Within r²SCAN, SrZrPd₂ (P4/mmm) ((001)-plane biaxial strain: -1%) (remark: doubtful: the k-mesh, or the interpolation on it, may be too coarse; without LO-TO splitting) is found to have a top zone-centre optical mode of 179 cm⁻¹.
beta-gallium monosulfide (P6₃/mmc) (+2.25% [0001] uniaxial strain) was studied in rev-vdW-DF2, where its lowest Γ-point phonon frequency excluding acoustic modes (imaginary reported as negative) equals 29.51 cm⁻¹, its average κL at room temperature equals 21.81 W/(m K), its 300 K lattice thermal conductivity (LTC) transverse to the c axis equals 32.11 W/(m K), its lattice thermal conductivity parallel to c (300 K) equals 1.208 W/(m K) and its κl,avg (300 K, no isotope scattering) equals 23.30 W/(m K). In the lab, unstrained GaS (P63/mmc) shows a thermal conductivity of 10 W/(m K) (single crystal, in the basal plane, 295 K, steady-state heat flow).
C11b Ti₂Pd was studied in LDA, where its enthalpy of formation equals -0.47 eV/atom.
Ag3Cu (P63/mmc) (on the lattice of Pt3Cu) was studied in PBEsol, where its density of electronic states g(E) within roughly 0.2 eV on either side of the Fermi level equals 0.316 states/eV per atom.